Calculated properties

Within r2SCAN+DMFT at 600 K with a fixed double counting, paramagnetic, trigonal Mo8Ni3N12 (space group P-31m, no. 162) (double counting: fixed, bands: r2scan, kelvin: 600) is found to have a DMFT spectral gap in the paramagnetic state of 0.0 eV.
LiCrHP2O7 (space group P-1) was studied in r2SCAN+U, where its bulk modulus equals 45 GPa.
Hf6AlP2 (space group P-6) was studied in r2SCAN+rVV10, where its magnetization M equals 0.00 μ_B/atom.
Within r²SCAN, the (102) surface of NbO(PO4) (space group P-4m2) (remark: may be polar) is found to have a surface energy γ of 1.32 J/m².
Within r²SCAN, rhombohedral Al8Ru4Fe3 (space group R-3m, no. 166) is found to have a theoretical density of 6.43 g cm⁻³, an energy relative to the most stable decomposition products of 142 meV atom⁻¹, an energy of cohesion of 5.00 eV per atom and a N(EF) of 0.36 per eV per atom.
Within r2SCAN+rVV10, ilmenite AgSbO3 (space group R-3, no. 148) is found to have a computed minimum direct band gap of 0.62 eV. Measurements on AgSbO3 (Fd-3m) find a band gap of 2.3 eV (powder, spectroscopic ellipsometry).
rhombohedral Al2MnCaO6 (space group R-3m, no. 166) was studied in r2SCAN+U (remark: the magnetic order is undecided), where its magnetization M equals 0.30 μ_B/atom.
trigonal Zn3Ag2SiAs4 (space group P-3m1, no. 164) was studied in r2SCAN+rVV10, where its formation enthalpy equals 0.12 eV per atom.
Er2Mn2O7 (space group Fd-3m) (transition: Curie) was studied in r2SCAN+U fit to orders, Monte Carlo, where its TC (energy-mapping method) equals 55 K. Experimentally, it has a Curie temperature of 35 K (pyrochlore).
Within the learned potential PET-OMATPES, at its own relaxed structure and not DFT's, rhombohedral Al4Pt4V11 (space group R-3m, no. 166) is found to have an equilibrium volume predicted by a machine-learned interatomic potential of 14.12 Å³/atom, a formation energy ΔEf with structures relaxed and evaluated by a machine-learned interatomic potential of -0.501 eV per atom and a machine-learned force field energy above the hull of competing phases at MLFF-optimised geometries of 70 meV atom⁻¹.
Within r2SCAN+rVV10, SrC3 (space group C2/m) is found to have a volume of 13.3 Å³/atom.
Within r2SCAN+U, ZnNiRhO4 (space group Imma) is found to have a volume of 10.6 Å³/atom.
orthorhombic NbGe5 (space group Cmcm, no. 63) was studied in r²SCAN, where its theoretical density equals 6.38 g cm⁻³, its energy relative to the most stable decomposition products equals 213 meV atom⁻¹, its energy of cohesion equals 4.26 eV per atom and its N(EF) equals 0.40 per eV per atom.
B2 InRh was studied in r²SCAN, where its formation enthalpy equals -0.51 eV per atom.
Within r²SCAN, rhombohedral PdTe2 (space group R-3m, no. 166) is found to have a centroid of the occupied palladium d states of -4.03 eV.
Within r2SCAN+rVV10, monoclinic GaCuCs2At6 (space group Cm, no. 8) is found to have a theoretical density of 6.30 g cm⁻³ and an energy relative to the most stable decomposition products of 27 meV atom⁻¹.
tetragonal GaCu2 (space group I4/mmm, no. 139) (NM calculation) was studied in r²SCAN, where its formation enthalpy equals -0.07 eV per atom.
Within r2SCAN+rVV10, monoclinic MoNbAlO7 (space group C2/m, no. 12) is found to have a volume of 12.9 Å³/atom.
Within r2SCAN+U, monoclinic TiFe2O5 (space group C2, no. 5) is found to have a theoretical density of 4.73 g cm⁻³ and an energy relative to the most stable decomposition products of 31 meV atom⁻¹. Experimentally, TiFe2O5 (pseudobrookite, Cmcm) has a density of 4.39 g/cm³.
Within diffusion Monte Carlo on cohesion (with LDA's fixed nodes), orthorhombic SiNI (space group Pca21, no. 29) is found to have an atomisation energy per atom calculated with diffusion QMC of 4.50 eV per atom.
Within r2SCAN+rVV10, monoclinic RhAg2SiSe5 (space group P21/m, no. 11) is found to have a formation enthalpy of -0.33 eV per atom.
Within r2SCAN+U, rhombohedral Mn7Ni2Mg11Ge10O40 (space group R-3m, no. 166) is found to have a largest atomic magnetic moment of 4.20 μ_B, a magnetization of 0.00 T and an energy of the lowest non-ferromagnetic order relative to the ferromagnetic state of -47 meV per magnetic atom.
Within r²SCAN, orthorhombic NiLuO3 (space group Cmc21, no. 36) is found to have a bulk modulus of 164 GPa.
Within r²SCAN, orthorhombic GaIn2Mg (space group Pmm2, no. 25) is found to have a formation enthalpy of -0.10 eV per atom.